Simulation summary

Ca2AuP (No. 8) was studied in hybrid DFT (HSE06), where its atomic volume equals 28 Å3/atom. InGa4P3As2 (Imm2) was studied in DFT (r2SCAN), where its atomic volume equals 22 Å3/atom. Within MACE-MPA-0 (machine-learned potential), ilmenite-type calcium tin oxide is found to have an atomic volume of 14 Å3/atom. Experimentally, it has a volume of 13.29 Å³/atom (diffraction). Ti3FeCo2 (P4/mmm) was studied in DFT (r2SCAN) (remark: doubtful), where its atomic volume equals 13 Å3/atom. Within DFT-PBEsol, Zn2GaPN4 (No. 31) is found to have an atomic volume of 11 Å3/atom. CuAg5As2S8 (No. 5) was studied in PET-MAD-S 1.6 (machine-learned potential), where its atomic volume equals 22 Å3/atom. Within DFT (r2SCAN), HfTi2C2N (No. 156) is found to have an atomic volume of 11 Å3/atom. RhSb3Se4S4 (C2/m) was studied in rev-vdW-DF2, where its atomic volume equals 24 Å3/atom. Within r²SCAN+rVV10, Pt4Cu (I4/m) is found to have an atomic volume of 14 Å3/atom. Within DFT (r2SCAN), NaLiZnTe2 (No. 156) is found to have an atomic volume of 26 Å3/atom. Rb2ZrCl2I4 (C2/m) was studied in r²SCAN+rVV10, where its atomic volume equals 37 Å3/atom. ordered SnHf0.5Zr0.5S3 (No. 26) was studied in DFT-PBEsol, where its atomic volume equals 23 Å3/atom. Within PET-OMat-S (machine-learned potential), CoPdSi (P4/nmm) is found to have an atomic volume of 13 Å3/atom. Ni2Pt2Ag5 (No. 71) was studied in DFT (r2SCAN), where its atomic volume equals 16 Å3/atom. Within hybrid DFT (HSE06), MoWCoNi2Si4 (No. 8) is found to have an atomic volume of 14 Å3/atom. CdHgO2 (C2/m) was studied in MACE-MPA-0 (machine-learned potential), where its atomic volume equals 17 Å3/atom. Experiment gives CdHgO2 (C2/m) a volume of 15.04 Å³/atom (diffraction).